First-principles data

We ran G0W0@r2SCAN on ordered Sr0.5Ca0.5TaNbO6 (P-3, no. 147) and found that its computed excess of the least direct gap over the band gap by G0W0, before the exciton is 0.00 eV.
We ran r2SCAN on Pd3TeO6 (R-3, no. 148) and found that its computed band gap is 0.1 eV.
When ordered Mg0.25Hg0.75As4 (P1, no. 1) is calculated with r2SCAN, the volume is 25 Å³/atom.
We ran r2SCAN on iridium monoboride (P-6m2, no. 187) and found that its computed band gap is 0.0 eV.
We ran PBEsol on lithium zinc germanate (Pmn21, no. 31) and found that its change of the mean refractive index with pressure is 1.33 10⁻³ per GPa, its largest stress-optic coefficient is 3.68 per TPa, its largest acousto-optic figure of merit for longitudinal sound is 0.60 10⁻¹⁵ s³/kg and its largest Brillouin figure n⁷p²/ρv is 25.2 10⁻⁹ m² s/kg.
When HfNiSi (Pnma, no. 62) is calculated with r2SCAN, harmonic, the lowest optical phonon at Γ (negative if imaginary) by r2SCAN is 110 cm⁻¹, the highest phonon at Γ without the LO shift by r2SCAN is 405 cm⁻¹, the lowest phonon among the waves that double the cell (negative if imaginary) by r2SCAN is 74 cm⁻¹, the most imaginary phonon (negative, or 0 if there is none) by r2SCAN is 0 cm⁻¹, the top of the phonon spectrum by r2SCAN is 419 cm⁻¹ and the mean phonon frequency by r2SCAN is 226 cm⁻¹.
In the lab, Cs2AgF4 (Cmce) shows a saturation moment per atom of 0.1143 μB (K2NiF4-type layered perovskite, powder, 5 K, field-magnetization scan). When Cs2AgF4 (Cmce, no. 64) is calculated with r2SCAN (remark: the magnetic order is undecided), the net magnetic moment is 0.1 μB/atom.
When LiAlSiS4 (I222, no. 23) is calculated with r2SCAN, the density is 1.98 g/cm³ and the cohesive energy is 4.19 eV/atom.
When the (01-11) face of Ca2Cu3Zn14 (R-3m, no. 166) is calculated with r2SCAN, the surface energy is 1.2 J/m2.
We ran r2SCAN on HfBeGe (P63/mmc, no. 194) and found that its formation energy is -0.6 eV/atom.
We ran r2SCAN on silver chromium thiophosphate (P312, no. 149) and found that its net magnetic moment is 0.3 μB/atom.
We ran r2SCAN on the (112) face of CaTa3ON5 (P1, no. 1) and found that its surface energy is 1.4 J/m2.
When AgInTeSe (I212121) is calculated with HSE06, the computed least direct gap is 0.92 eV.
When zinc oxide (P42/mnm, no. 136) is calculated with r2SCAN, the lattice thermal conductivity in its best direction at 300 K by the Boltzmann equation in r2SCAN is 28.65 W/(m K) and the ratio of the lattice thermal conductivity to the linear expansion at 300 K in r2SCAN is 7.70 MW/m.
We ran HSE06 on SrLaGaSnO6 (P21, no. 4) and found that its computed band gap is 4.4 eV.
We ran r2SCAN+rVV10 on YBi3Te6 (R-3m, no. 166) and found that its formation energy is -0.6 eV/atom.
When ScAl2C2 (P-3m1, no. 164) is calculated with r2SCAN+D4, the bulk modulus is 171 GPa.
When V6Pd2Au7N3 (P-3m1) is calculated with r2SCAN (remark: the magnetic order is undecided), the largest atomic moment is 0.47 μB, the magnetisation is 0.00 T and the size of the spin polarisation at Fermi level is 0.00 %.
We ran HSE06 on Ca2HfSnN4 (C2/m, no. 12) and found that its complexity factor of the electrons in HSE06 is 3.3, its electron mass in HSE06, in the lightest direction is 0.30 mₑ, its electron mass in HSE06, in the heaviest direction is 0.71 mₑ, its least vertical distance from the electrons' band to the next, near its edge, in HSE06 is 0.68 eV, its assured complexity factor of the electrons in HSE06 is 1.7 and its assured density-of-states mass of the electrons in HSE06 is 0.58 mₑ.
When HfSn(BO3)2 (P-1) is calculated with r2SCAN, the density is 5.60 g/cm³ and the cohesive energy is 6.56 eV/atom.
We ran r2SCAN on the (10-14) face of rhenium triboride (P63/mmc, no. 194) and found that its surface energy is 2.1 J/m2.
We ran r2SCAN on Ho2Ni3Si5 (Ibam, no. 72) and found that its density is 7.31 g/cm³, its energy above competing phases is -17 meV/atom and its states at Fermi level is 0.24 per eV per atom.
We ran phonons at Γ and the response to a field (r2SCAN+rVV10) on BiThNSe2 (P4/nmm, no. 129) (temperature: 600, bands: hse06, carriers: electrons, doping: 19) and found that its polar phonon's effective energy is 21 meV.
We ran r2SCAN on the (100) surface of BeSc2S4 (Fd-3m) (remark: may be polar) and found that its surface energy is 0.8 J/m2.